Calculated properties

According to r2SCAN meta-GGA, FePd5Au6 (space group Immm) has a Drude plasma frequency of 4.94 eV, a Fermi-surface rms average of vF of 5.39 ×10⁵ m/s, a ρ0λ product of 13.4 ×10⁻¹⁶ Ω m², a minimum unscreened plasma frequency of 4.82 eV, a maximum Drude plasma frequency of 5.13 eV and a best-axis ρλ of 12.2 ×10⁻¹⁶ Ω m². At the r2SCAN+U shifted to the HSE06 gap level, NiSO4 (nickel sulfate) (space group Pmn2_1) shows a long-wavelength refractive index of 1.75, an ion-clamped dielectric constant of 3.07, a refractive index at a wavelength of 589 nm of 1.77, a zero-frequency electronic birefringence Δn(0) of 0.052, an optical anisotropy Δn (589 nm) of 0.056 and an Abbe number of 56. When NiSO4 (Cmcm) is measured, the refractive index is 1.723 (powder, at 589 nm, greatest principal value, grain immersion in white light). At the HSE06 hybrid DFT level, In4MnZnS8 (space group Cm) shows a theoretical energy band gap of 1.6 eV. According to r2SCAN+rVV10, CuC5N2H5I (space group P-1) has a first-order pressure coefficient of the electronic gap of -68.6 meV/GPa, a theoretical V(dE_g/dV) of 1.11 eV, a theoretical dE_g^dir/d ln V of 1.11 eV and a bulk modulus (K) of 16.1 GPa. According to r2SCAN meta-GGA, WZn2CaN4 (space group Pmn2_1) has an energy separation between the two highest valence bands of 0.14 eV. According to r2SCAN meta-GGA, YPd6Au6 (space group Immm) has an Im ε_inter at ħω = 3 eV of 11 and an Im ε_inter at ħω = 5 eV of 5.8. At the r2SCAN+rVV10 shifted to the HSE06 gap level, C21H25NO6 (space group P1) shows a long-wavelength refractive index of 1.67, an ion-clamped dielectric constant of 2.78, a refractive index at a wavelength of 589 nm of 1.70, a zero-frequency electronic birefringence Δn(0) of 0.148, an optical anisotropy Δn (589 nm) of 0.178 and an Abbe number of 27. According to r2SCAN meta-GGA, MnAg2GeS4 (space group Pna2_1) has a b-axis hole effective mass of 0.73 mₑ, a hole effective mass along c of 1.6 mₑ and a mh* (∥ a) of 12 mₑ. According to r2SCAN meta-GGA, MnPd8Ga2 (space group C2/m) has a formation enthalpy of -0.5 eV/atom. At the r2SCAN+rVV10 level, C22H34MnN6O12 (space group P-1) shows a mean N Bader volume of 12.7 Å³, a mean H Bader volume of 4.5 Å³, a mean Mn Bader volume of 10.2 Å³, a mean C Bader volume of 8.5 Å³ and a mean O Bader volume of 17.5 Å³. According to r2SCAN+rVV10, YPb2NaBr8 (space group P2/m) has an effective mass of electrons of 0.72 mₑ. According to r2SCAN meta-GGA, Zn5CuTi6 (space group Cmmm) has a Drude plasma frequency of 2.41 eV, a Fermi-surface rms average of vF of 3.43 ×10⁵ m/s, a ρ0λ product of 30.0 ×10⁻¹⁶ Ω m², a minimum unscreened plasma frequency of 1.50 eV, a maximum Drude plasma frequency of 2.84 eV and a best-axis ρλ of 21.8 ×10⁻¹⁶ Ω m².